| formula | space group | case | theory | remark | result | experiment |
|---|---|---|---|---|---|---|
| Nb4Si2BC | P312, #149 | - | MACE-MPA-0 (machine-learned potential) | - | energy of formation -0.6 eV/atom | - |
| Pt-In compound Pt3In | I4/mmm, #139 | +1.6% uniaxial deformation along [110] | HSE06 | - | volume 16 Å³/atom | unstrained Pt3In (Pm-3m): volume 15.86 Å³/atom (diffraction) |
| Sc6TeSe4 | C2/m | on the lattice of Sc6TeS4 | HSE06 | - | density of states within about 0.4 eV of the Fermi level 0.396 states/eV per atom | - |
| PdIrSi2 (palladium iridium silicide) | P4mm, #99 | - | r2SCAN | - | density 10.54 g/cm³; mean distance to the nearest neighbour 2.421 Å; lattice constant a 3.333 Å; lattice constant c 5.031 Å; mean distance from the Ir site to its 10 nearest neighbours 2.684 Å | - |
| C4H12F4O2S2Sn2 | P-1, #2 | pressure: 1.5 GPa | HSE06+D3(BJ) | - | calculated band gap 5.0 eV | - |
| Fe-Pd-Au compound FePd4Au | Pmmm, #47 | 90° spiral magnetic order | LDA | - | calculated band gap 0.0 eV | - |
| h-BN | - | +0.5% uniaxial deformation along [1-100] | non-SCC DFTB+LJ (tight binding) | doubtful | hole mass (harmonic mean over directions) 0.943 m_e | - |
| In4HgP4Te | R3m, #160 | - | r2SCAN | - | energy of formation -0.3 eV/atom | - |